Q: What does r2SCAN meta-GGA give for monoclinic HfSnO4 in P21/m?
A: The lattice constant a is 5.916 Å, the cell length b is 3.463 Å, the lattice parameter c is 7.195 Å, the theoretical density is 8.714 g/cc, the average nearest-neighbor distance is 2.044 Å and the conventional-cell β is 110.9 degrees.

Q: What does PET-MAD-S 1.6 (machine-learned potential) give for Na2LiOCl in P4/mmm?
A: The minimum optical phonon frequency ω_min at the Γ point (imaginary modes negative) is 123.8 cm^-1.

Q: What does r2SCAN meta-GGA give for tetragonal FeRh3Al2 in P4/mmm (+1.5% uniaxial strain parallel to [100])?
A: The atomic volume is 13 Å³/atom.

Q: What does MS1 give for tetragonal CuScSe2 in P4/mmm?
A: The DOS within ~0.2 eV of E_F is 0.335 states/eV per atom and the mean Fermi speed is 4.630 10⁵ m/s.

Q: What does r2SCAN+D3(BJ) give for monoclinic Ag2GaBSe2S2 in C2?
A: The effective mass of electrons is 0.18 mₑ.

Q: What does GGA-PBEsol give for kesterite Cu2MnSnS4 (remark: not the ground state)?
A: The DOS within ~0.2 eV of E_F is 0.117 states/eV per atom, the spin polarisation near the Fermi level is -7.40 % and the highest spin moment of any atom is 3.979 Bohr magnetons.
Experiment gives Cu2MnSnS4 (I-42m) an ordered moment of 4.28 μB (for Mn, at 2 K, by neutron diffraction, on a single crystal).

Task: estimate the GGA-PBEsol result for brownmillerite Sr2In2O5 (-1% uniaxial strain parallel to [001]).
Answer: strain-induced change in total energy 0.616 meV per atom and applied uniaxial stress (σ > 0 for tension) -1.267 GPa

Q: What does HSE06 hybrid DFT give for tetragonal TiPdIrAu in I-4m2?
A: The theoretical energy band gap is 0.0 eV.

Q: What does DFT-LDA give for rhombohedral Ca4As2ClI in R-3m?
A: The directional harmonic mean hole mass ⟨1/m_h*⟩⁻¹ is 0.537 mₑ, the Voigt–Reuss–Hill shear modulus is 24.42 GPa, the Young's modulus E in the Hill approximation is 60.58 GPa, the elastic tensor component C11 is 79.29 GPa and the elastic tensor component C12 is 24.07 GPa.

Task: estimate the SevenNet-0 (machine-learned potential) result for orthorhombic MgLaAgSiGe in C2221.
Answer: v_t (polycrystal) 2.115 km s⁻¹ and θ_D from the mean sound velocity 256.0 K

Task: estimate the DFT-LDA result for rhombohedral MgGeN2 in R3m (remark: doubtful: it includes the strain energy of another functional's geometry).
Answer: E_f -0.8 eV per atom

Task: estimate the GGA-PBEsol result for triclinic Ca2V2O7 in P-1 (+3% uniaxial strain parallel to [010]).
Answer: minimum optical phonon frequency ω_min at the Γ point (imaginary modes negative) 69.92 cm^-1, mean electronic dielectric constant ε_∞ 4.030 and static refractive index n(0) averaged over directions 2.008

Q: What does TASK give for tetragonal SrAl2Se4 in I422 (remark: doubtful)?
A: The directional harmonic mean hole mass ⟨1/m_h*⟩⁻¹ is 1.302 mₑ.

Q: What does optB88-vdW give for tetragonal ZrMoN in P4/nmm?
A: The atomic volume is 14 Å³/atom.

Task: estimate the RPA@r2SCAN result for trigonal InSiCN in P3m1.
Answer: E_f -0.1 eV per atom

Task: estimate the AM05 result for cubic GaAs.
Answer: theoretical energy band gap 0.4 eV
Experimentally, it has a band gap of 1.42 eV (zincblende, 298 K).